hexagonal Zr$_5$Sb$_3$O (P6$_3$/mcm) was studied in r2SCAN meta-GGA, where its mass per unit volume equals 7.87 g/cm^3, its energy relative to competing phases equals 83 meV atom⁻¹, its energy of cohesion equals 5.55 eV/atom and its N(E$_F$) equals 0.41 per eV per atom.

Ba8Ti3Nb4O24 (P3m1) was studied in r²SCANh, where its calculated bandgap energy equals 3.36 eV.

trigonal Mn$_2$GeO$_6$ (P-31m) was studied in r2SCAN meta-GGA, where its enthalpy of formation equals -1.87 eV/atom.

tetragonal GdSF (P4/nmm) was studied in HSE06 hybrid DFT, where its calculated direct band gap equals 2.24 eV. Measurements on it find a band gap of 2.53 eV (optical absorption edge).

monoclinic Mg$_2$Si$_5$N$_8$ (Cc) was studied in an optimally tuned hybrid (PBE-based), where its calculated smallest vertical gap minus fundamental gap at the optimally tuned hybrid level equals 0.09 eV, its optimally tuned α$_{SR}$ equals 29.4 % and its quadratic spread of the Wannier function used to tune the functional equals 1.32 Å².

Fe2VAl (Fm-3m) was studied in r2SCAN meta-GGA, where its magnetization M equals 0.00 μB/atom.

Within r2SCAN meta-GGA, orthorhombic Tb$_2$Ni$_2$Zn (Immm) is found to have a shear elastic modulus of 34 GPa and a Young's modulus of elasticity of 90 GPa.

Ti3Si (P42/n) was studied in DFT (PBEsol), where its shear elastic modulus equals 64 GPa and its Young's modulus of elasticity equals 166 GPa.

Within r²SCAN+rVV10, the tetragonal Cd$_4$TeSe$_2$S(110) surface (I-42m) is found to have a surface energy of 0.47 J m-2.

InVO4 (Cmcm) was studied in QSGW, where its calculated bandgap energy equals 6.36 eV.

the tetragonal Hf$_2$Zr$_2$O(111) surface (P4/mmm) was studied in r2SCAN meta-GGA, where its surface energy equals 1.88 J m-2.

Within r²SCAN, Reuss's bound at 300 K, B2 IrAl (Pm-3m) is found to have a bulk modulus in the Reuss approximation at room temperature from the r2SCAN meta-GGA of 242.2 GPa.

cubic AcAlO$_3$ (Pm-3m) was studied in G₀W₀@r²SCAN, where its G0W0 Fermi surface complexity factor for holes equals 2.3, its G0W0 hole effective mass along the lightest direction equals 1.52 mₑ, its maximum directional hole effective mass (G₀W₀) equals 1.52 mₑ, its assured Fermi surface complexity factor for holes from G0W0 equals 2.3 and its assured DOS mass m$_d$* for holes from G₀W₀ equals 2.68 mₑ.

rhombohedral YHfN$_2$ (R-3m) was studied in G₀W₀@r²SCAN, where its G0W0 electron lifetime at 2 eV equals 7.2 fs, its mean free path for inelastic scattering of 2 eV electrons at the G0W0 level equals 6.2 nm, its mean free path for inelastic scattering of 5 eV electrons at the G0W0 level equals 1.4 nm, its τ$_h$ at 2 eV (G₀W₀) equals 5.5 fs and its hole λ$_{inel}$ (2 eV, G₀W₀) equals 4.1 nm.

orthorhombic Sc$_3$BO$_6$ (Cmc2$_1$) was studied in r²SCAN+rVV10, where its mass per unit volume equals 4.01 g/cm^3, its energy relative to competing phases equals 50 meV atom⁻¹ and its energy of cohesion equals 7.15 eV/atom.

V2Ni (P42/mnm) was studied in r2SCAN meta-GGA, where its shear elastic modulus equals 113 GPa and its Young's modulus of elasticity equals 288 GPa.

the Heusler Pd$_2$HfIn(211) surface was studied in r2SCAN meta-GGA, where its electron work function equals 4.13 eV.

Within HSE06 hybrid DFT, triclinic Ag$_2$HgSnTeSe$_3$ (P1) is found to have a calculated direct band gap of 0.52 eV.

Within r2SCAN meta-GGA, hexagonal TmIrSn (P-62m) is found to have a shear elastic modulus of 49 GPa and a Young's modulus of elasticity of 132 GPa.

Within anisotropic Eliashberg theory in r²SCAN, Sc2ZnS (Cmcm) is found to have an anisotropic Eliashberg T$_c$ (r2SCAN, with any spin-orbit correction) of 1.0 K.

tetragonal MgZnPtO$_4$ (P4$_1$22) was studied in DD-r²SCANH with spin-orbit coupling, where its DD-r²SCANH direct–fundamental gap difference E$_g$,dir − E$_g$ equals 0.02 eV.

FeSb3(PO4)6 (R3) was studied in HSE06, on the structure from r²SCAN+U, of the electrons alone, at long wavelengths, where its birefringence equals 0.013 and its real part of the refractive index equals 1.663.

Within DFT (PBEsol), rock-salt GaN (temperature: 300, grain: 50) is found to have a lattice thermal conductivity along the most conductive direction at room temperature from the Boltzmann transport equation with PBEsol of 8.86 W/m-K, an average lattice thermal conductivity of the isotopically pure crystal at room temperature (BTE, PBEsol) of 8.91 W/m-K, a relative contribution of four-phonon processes to the scattering of heat-carrying modes at room temperature, from the Boltzmann transport equation with the PBEsol functional of 8.9 %, a Λ$_{50}$ (PBEsol phonon BTE, 300 K) of 9.4 nm, a κ$_{lat}$ (a axis, 300 K, PBEsol BTE) of 8.86 W/m-K and a lattice thermal conductivity along the b axis at room temperature from the Boltzmann transport equation with PBEsol of 8.86 W/m-K. In the lab, GaN (P63mc) shows a thermal conductivity of 2 W/(cm K), or 200 W/(m K) (single crystal, 1e+18 carriers per cm³, in the basal plane, 298 K, n-type, laser flash).

Within r²SCAN+U, trigonal LaCrTeO$_6$ (P-31c) is found to have a shear elastic modulus of 60 GPa and a Young's modulus of elasticity of 158 GPa.